Simulation summary

Q: What does PBEsol+SOC give for WGeSi [Cmmm]?
A: The calculated E_gap is 0.00 eV.

Task: estimate the DFT (PBEsol) result for monoclinic Zr2PdPtSi4 [Pm] (superlattice with a 2 + 2 repeat).
Answer: calculated E_gap 0.00 eV

Q: What does DFT (PBE) give for cubic K2TaNbO6 [Fm-3m] (superlattice with a 1 + 1 repeat)?
A: The calculated E_gap is 1.78 eV.
Measurements on KTa0.5Nb0.5O3 (alloy) find a band gap of 3.6 eV.

Task: estimate the DFT (PBE) result for AlInGa2N2As2 [Pmm2] (1 + 1 superlattice).
Answer: calculated E_gap 0.00 eV

Task: estimate the DFT (PBE) result for tetragonal W6ReMo [P-4m2] (superlattice with a 1 + 1 repeat).
Answer: calculated E_gap 0.00 eV

Task: estimate the DFT (PBE) result for HfZrV2Re2 [Imm2] (1 + 1 superlattice).
Answer: calculated E_gap 0.00 eV

Task: estimate the PBE0 result for orthorhombic SiGe [Pmma] (superlattice with a 1 + 1 repeat).
Answer: calculated E_gap 1.28 eV
Measurements on Si0.5Ge0.5 (alloy, amorphous) find an optical gap of 1.45 eV (film, hydrogenated a-Si,Ge:H, about 50 at.% Ge, glow discharge, Tauc plot).

Task: estimate the HSE06 hybrid DFT result for trigonal WMoS2TeSe [P3m1] (superlattice with a 1 + 1 repeat).
Answer: calculated E_gap 0.88 eV

Task: estimate the HSEsol result for trigonal Ga2InN3 [P3m1].
Answer: calculated E_gap 1.55 eV

Q: What does DFT (PBEsol) give for cubic MgNb3 [Pm-3n]?
A: The calculated E_gap is 0.00 eV.

Q: What does HSE06 hybrid DFT give for 2H-WSSe?
A: The calculated E_gap is 1.35 eV.
When WSSe (P3m1) is measured, the optical gap is 1.9 eV (film, 1 layer, 0 K, photoluminescence).

Q: What does PBE+D3 give for a 2D sheet of indium(II) selenide (InSe) (bilayer, 180° twist, Se on top of Se)?
A: The calculated E_gap is 1.17 eV.

Task: estimate the HSEsol result for In2Al4As4BiP [P3m1] (1 + 1 superlattice).
Answer: calculated E_gap 0.00 eV

Task: estimate the PBEsol0 result for trigonal Cd3HgSe2Te2 [P3m1].
Answer: calculated E_gap 0.97 eV

Q: What does HSE06@PBE give for orthorhombic Sb2SSeI2 [Pmn21]?
A: The calculated E_gap is 2.10 eV.

Task: estimate the HSE06@PBE result for a sheet of PtSe2 (two layers, turned 180°, Se over a deeper Se).
Answer: calculated E_gap 0.80 eV

Task: estimate the optB88-vdW result for trigonal Hf2S2TeSe [P3m1].
Answer: calculated E_gap 0.00 eV

Q: What does HSE06@PBE give for a 2D sheet of tungsten(IV) selenide (WSe2) (bilayer, 180° twist, Se on top of Se)?
A: The calculated E_gap is 2.04 eV.

Task: estimate the HSE06 hybrid DFT result for NaBiSe2 [P3m1].
Answer: calculated E_gap 1.80 eV

Q: What does rev-vdW-DF2 give for a 2D sheet of molybdenum(IV) telluride (MoTe2) (180°-twisted bilayer with Te in the hollow position)?
A: The calculated E_gap is 1.08 eV.

Task: estimate the r2SCAN meta-GGA result for orthorhombic TiNiCo2Si2 [Pmc21] (superlattice with a 1 + 1 repeat).
Answer: calculated E_gap 0.00 eV

Task: estimate the PBE+D3(BJ) result for a 2D sheet of titanium(IV) selenide (TiSe2) (parallel bilayer, Se-on-Ti stacking).
Answer: calculated E_gap 0.22 eV

Q: What does HSE06@PBE give for ZrSSe [P3m1]?
A: The calculated E_gap is 1.29 eV.
Measurements on ZrSSe (P-3m1) find a band gap of 1.46 eV (single crystal, n-type, approximate).

Q: What does AM05 give for trigonal InGaSb2 [P3m1] (superlattice with a 2 + 2 repeat)?
A: The calculated E_gap is 0.00 eV.
Measurements on Ga0.5In0.5Sb (alloy, F-43m) find a band gap of 0.43 eV.